At the PBEsol level, an In_{Sc}× center in YSc₂InN₄ [R-3m, No. 166] (32-atom cell, from the pure elements) shows a formation energy of 4.46 eV.

According to PET-OMAD-S+D3(BJ) (machine-learned potential), ordered Sb₄Te₁.₅Se₁.₅ [C2/m, No. 12] has a bulk modulus B0 of 49 GPa.

At the PBE level, a Fe_{Ga} center (site 2 of 3) in ordered In₀.₂₅Ga₀.₇₅As [R3m, No. 160] (1 in 12) (remark: doubtful: the moment doesn't fit the electron count, so bands are partly filled on this k-mesh) shows a total magnetic moment per cell of 3.63 Bohr magnetons and a largest atomic spin magnetic moment of 2.961 Bohr magnetons.

According to PBEsol, Pt4AlTlP3I3 [P3m1] has a near-Fermi-level density of states (DOS, window half-width ≈ 0.4 eV) of 0.437 states/eV per atom.

At the PBEsol level, Nb₂W₂Mo [I4/mmm, No. 139] (remark: doubtful: it includes the strain energy of another functional's geometry) shows an E_f of -0.09 eV per atom.

At the PBEsol level, InGaAlAs3 [P3m1] shows an elastic constant C33 of 127.1 GPa and an elastic constant C44 of 29.98 GPa.

According to PBE0@PBE, the (11-20) facet of ordered In₀.₅Al₀.₅N [P3m1, No. 156] (6.6 Å film) has a CBM depth below vacuum of 3.62 eV.

At the HSE06@PBE level, the (11-20) facet of MgGeN₂ [R3m, No. 160] (9.6 Å film) shows an ionisation energy of 5.76 eV.

According to PET-OMat-S (machine-learned potential), the (001) surface of HfGe2 [Cmcm] (9.4 Å film) has a surface energy per unit area of 1.17 J/m².

According to PBE, the (0001) facet of Ag [R-3m, No. 166] (7.3 Å film) (remark: doubtful: the k-mesh, or the interpolation on it, may be too coarse) has an electron work function of 4.60 eV. When Ag (phase not stated) is measured, the work function is 4.64 eV (one particular crystal face).

At the r2SCAN+rVV10 level, the (100) facet of Ruddlesden–Popper KLaTiO₄ (9.5 Å film) shows a surface energy per unit area of 1.11 J/m².

At the MACE-MPA-0 (machine-learned potential) level, hcp Y shows a volume per atom of 32.4 Å³ per atom. Experimentally, Y (P63/mmc) has a volume of 33.01 Å³/atom (diffraction).